- Ag3PbP7 in P21/m: PET-OMat-S (machine-learned potential) (remark: without LO-TO splitting) ω<sub>max</sub>(Γ) 447 cm⁻¹
- indium iron fluoride (In<sub>2</sub>FeF<sub>4</sub>) in I4/mmm: r2SCAN+rVV10 average volume per atom 16.3 Å³/atom
- ordered Zr<sub>0.5</sub>Ti<sub>0.5</sub>O<sub>2</sub> in I-4m2: LDA average volume per atom 12.5 Å³/atom
- SnSi<sub>4</sub>CGe<sub>4</sub> in Cm, (001) in-plane biaxial strain of -0.8%: PET-MAD-S 1.6 (machine-learned potential) elastic strain energy 1.433 meV/atom, mean in-plane stress (negative in compression) -1.428 GPa
- cadmium tin oxide (CdSn<sub>2</sub>O<sub>3</sub>), 2D form, at the lattice parameters of MgSn<sub>2</sub>O<sub>3</sub>: HSE06 calculated electronic band gap 2.08 eV
- manganese tin oxide (MnSnO<sub>3</sub>) in R3c: PBEsol average volume per atom 11.7 Å³/atom [observed: MnSnO3 (R-3): volume = 12.02 Å³/atom (diffraction)]
- barium lead tin oxide (BaPbSn<sub>2</sub>O<sub>6</sub>) in P4/mmm: LAK (remark: doubtful: it includes the strain energy of another functional's geometry) E<sub>form</sub> -2.14 eV atom⁻¹
- ordered W<sub>0.5</sub>Mo<sub>0.5</sub>N in P3m1, (10-10) in-plane biaxial strain of -1.5%: LDA (remark: doubtful: the average over energy may be far from the value at the Fermi level itself, and can even change the other way) D(E) averaged from about 0.2 eV below to about 0.2 eV above E<sub>F</sub> 0.623 states/eV per atom
- magnesium zinc aluminum oxide (MgZnAl<sub>4</sub>O<sub>8</sub>) in F-43m: rigid-ion Morse (force field) (remark: without LO-TO splitting) ω<sub>max</sub>(Γ) 951 cm⁻¹
- ordered Sn<sub>0.75</sub>Ge<sub>0.25</sub>Se in P4/mmm: PBEsol E<sub>form</sub> -0.38 eV atom⁻¹
- copper indium gallium oxide (Cu<sub>2</sub>InGaO<sub>4</sub>) in P-6m2, +0.75% axial strain in the [0001] direction: PBE lowest zone-center optical phonon frequency (negative if imaginary) 28.37 cm⁻¹
- FeMn<sub>2</sub>CSi in P4/mmm: PBEsol D(E) averaged from about 0.2 eV below to about 0.2 eV above E<sub>F</sub> 0.830 states/eV per atom, DOS spin polarization near E<sub>F</sub> -45.36 %, highest spin moment of any atom 0.954 Bohr magnetons
- wolframite-type NiWO<sub>4</sub>: r²SCAN (remark: not the ground state) average volume per atom 10.6 Å³/atom [observed: volume = 10.65 Å³/atom (diffraction)]
- thallium gallium fluoride (TlGaF<sub>4</sub>) in I-4m2: HSE06@PBE calculated lowest direct bandgap 5.134 eV
- hafnium zirconium sulfide (HfZr<sub>2</sub>S<sub>6</sub>), 2D form, uniaxial strain of +0.75% in the sheet plane, transverse to the shortest primitive vector: HSE06@PBE electron affinity (EA) 4.80 eV
- Tl<sub>6</sub>AsSbO<sub>6</sub> in Cm, P = 1 GPa: PBE average volume per atom 22.2 Å³/atom
- Mg2TiSiO6 in R3, +1% uniaxial strain along [0001]: PBE (remark: without LO-TO splitting) ω<sub>max</sub>(Γ) 703 cm⁻¹
- Y2NiSiS6 in P4/mmm: MACE-MPA-0 (machine-learned potential) average volume per atom 19.0 Å³/atom
- ordered Sn<sub>0.125</sub>Si<sub>0.875</sub> in P3m1: rSCAN D(E) averaged from about 0.2 eV below to about 0.2 eV above E<sub>F</sub> 0.056 states/eV per atom
- tin lead silicide (Sn<sub>2</sub>PbSi<sub>5</sub>) in Pm: GFN1-xTB (tight binding) (remark: without LO-TO splitting) ω<sub>max</sub>(Γ) 478 cm⁻¹
- rhombohedral scandium bismuth titanium oxide ScBiTi2O6 in R3: PBE E<sub>form</sub> -2.55 eV atom⁻¹
- simple cubic Sn: PBE bulk modulus K 46 GPa [observed: Sn (I41/amd): bulk modulus = 58.2 GPa (cast)]
- Al<sub>2</sub>BP<sub>3</sub> in P3m1: PBEsol E<sub>form</sub> -0.28 eV atom⁻¹
- Cd2ZnSe3 in I4/mmm: PBE average volume per atom 22.4 Å³/atom
- Fe<sub>4</sub>CoPtNi<sub>4</sub> intermetallic in Pm: EAM (force field) (remark: without LO-TO splitting) ω<sub>max</sub>(Γ) 298 cm⁻¹
- fluorite RuO<sub>2</sub>, P = 3 GPa: PBE calculated lowest direct bandgap 0.996 eV
- vanadium bismuth antimonide (V<sub>3</sub>BiSb) in R-3m, (0001) in-plane biaxial strain of +1%: PBEsol+SOC D(E) averaged from about 0.2 eV below to about 0.2 eV above E<sub>F</sub> 1.093 states/eV per atom
- TiTaAl<sub>6</sub> intermetallic in C2/m: PBEsol D(E) averaged from about 0.2 eV below to about 0.2 eV above E<sub>F</sub> 0.318 states/eV per atom
- InSb<sub>4</sub>AlN<sub>6</sub> in P3m1: PBEsol mass density 5.796 g/cc, mean nearest-neighbour distance 2.092 Å, a 3.283 Å, c lattice constant 21.88 Å, average distance from the Sb site to its 4 nearest neighbors 2.378 Å
- ordered AlP<sub>0.25</sub>As<sub>0.75</sub> in Pm: PBE+D3(BJ) average volume per atom 22.5 Å³/atom
- AlIn<sub>3</sub>SbP<sub>3</sub> in R3m: MACE-MPA-0 (machine-learned potential) arithmetic mean of the Voigt and Reuss shear moduli 27.24 GPa, VRH-averaged elastic modulus E 71.64 GPa, C11 107.5 GPa, C12 45.45 GPa, C13 39.62 GPa, C33 115.9 GPa
- Re3Co5 in Pmm2: MACE-MPA-0 (machine-learned potential) lowest zone-center optical phonon frequency (negative if imaginary) 64.55 cm⁻¹